DFT results

crystal	symmetry	system	experimental value	method	result
Li6Hg3In	No. 11	-	-	DFT-r2SCAN	incompressibility 33 GPa
GeSb2Te4	R3m	-	-	r2SCAN+rVV10	net magnetic moment μ 0.00 Bohr magnetons per atom
AgIn5Te8	No. 111	temperature: 300	thermal conductivity = 1.08 W/(m K) (polycrystal, 295 K, laser flash)	DFT-HSE06	maximum directional lattice thermal conductivity κ_lat at room temperature (BTE with HSE06 force constants) 2.47 W/m-K; average lattice thermal conductivity without isotope scattering at room temperature from the Boltzmann transport equation using HSE06 2.09 W/m-K; τ_4ph⁻¹/τ_tot⁻¹ for heat-carrying phonons at room temperature (HSE06, Boltzmann equation) 16.5 %; phonon mean free path at 50% cumulative lattice thermal conductivity at room temperature (BTE, HSE06) 57.2 nm; lattice thermal conductivity along the a axis at room temperature from the Boltzmann transport equation with HSE06 2.47 W/m-K; κ_L along b at room temperature (BTE, HSE06) 2.47 W/m-K
Ta2SbO6F	No. 74	-	-	DFT-HSE06	calculated E_g 3.34 eV
K2CuAs	No. 63	(1 0 0) slab	-	r2SCAN+rVV10	surface energy γ 0.36 J m-2
BaMg2P2	P-3m1	-	-	DFT-HSE06	calculated direct band gap 2.50 eV
PbZrO4	No. 13	-	-	DFT-HSE06	calculated direct band gap 3.48 eV
Mn3Co4Si	No. 139	-	-	r2SCAN+DMFT at 600 K with a fixed double counting, paramagnetic, from the conductivity under 0.5 eV	effective plasma frequency ω_p from the DMFT optical spectral weight below 0.5 eV 3.61 eV